Calculated properties

Q: What does r2SCAN shifted to the HSE06 gap give for I<sub>2</sub>O<sub>5</sub> (P2<sub>1</sub>/c)?
A: The refractive index at 589 nm (at 7° from c) is 2.11, the refractive index at 589 nm (along b) is 2.21 and the refractive index at 589 nm (nearly perpendicular to the bc plane) is 2.38.

Q: What does r2SCAN give for PuPd6Au (P4/mmm)?
A: The states at Fermi level with spin-orbit coupling is 0.65 per eV per atom.

Q: What does r2SCAN give for Ti<sub>4</sub>Mo<sub>3</sub> (C2/m)?
A: The formation energy is -0.1 eV per atom.

Task: estimate the r2SCAN+rVV10 result for Be<sub>2</sub>Br<sub>3</sub>Cl (Cm).
Answer: nearest neighbours (Be–Cl) 2.03 Å and nearest neighbours (Be–Br) 2.19 Å

Q: What does r2SCAN give for Y<sub>2</sub>InN (Cmcm)?
A: The shear modulus is 64.7 GPa, the Young's modulus is 157 GPa, the Poisson ratio is 0.21, the density is 6.21 g/cm³, the hydrostatic bulk modulus is 91.1 GPa and the universal anisotropy index is 0.15.

Task: estimate the r2SCAN result for LaF3 (P63/mmc).
Answer: bulk modulus 122 GPa
Experiment gives LaF3 (phase not stated) a bulk modulus of 160.5 GPa (high-pressure phase).

Task: estimate the r2SCAN+rVV10 result for C16H14Ag4I5N (Pc).
Answer: electron mass (along b) 2.9 m_e

Q: What does r2SCAN+rVV10 shifted to the HSE06 gap give for KMgZnCl5 (C2/c)?
A: The refractive index at 589 nm (at 3° from a) is 1.69, the refractive index at 589 nm (along b) is 1.70 and the refractive index at 589 nm (nearly perpendicular to the ab plane) is 1.71.

Task: estimate the r2SCAN result for Fe3Ga (I4/mmm).
Answer: volume 12 Å³ per atom
When Fe3Ga (Pm-3m) is measured, the volume is 12.67 Å³/atom (diffraction).

Q: What does r2SCAN give for HoY<sub>4</sub>N<sub>5</sub> (I4/mmm)?
A: The formation energy is -2.0 eV per atom.

Task: estimate the r2SCAN result for Rh<sub>3</sub>Zn<sub>2</sub>Ga (P-3m1).
Answer: colour CIELAB (L*) 76, colour CIELAB (a*) -1, colour CIELAB (b*) -1 and colour CIELAB (C*) 2

Task: estimate the r2SCAN+rVV10 result for Sr<sub>2</sub>Ni<sub>3</sub> (P-3m1).
Answer: bulk modulus 42 GPa

Q: What does r2SCAN+rVV10 give for Cs<sub>3</sub>AuPo (P6<sub>3</sub>/m)?
A: The interband ε2 (3 eV) is 2.8 and the interband ε2 (5 eV) is 3.7.

Task: estimate the r2SCAN result for Mg<sub>4</sub>In<sub>3</sub> (Immm).
Answer: reflectance (450 nm) 85 %, reflectance (550 nm) 87 %, reflectance (633 nm) 84 % and reflectance (650 nm) 83 %

Q: What does r2SCAN+rVV10 give for Pd5SbSe2 (I4/mmm)?
A: The nearest neighbours (Pd–Se) is 2.49 Å, the nearest neighbours (Pd–Pd) is 2.80 Å and the nearest neighbours (Pd–Sb) is 2.80 Å.

Q: What does r2SCAN give for BaSr2H6 (Immm)?
A: The distance to the next valence band is 1.36 eV.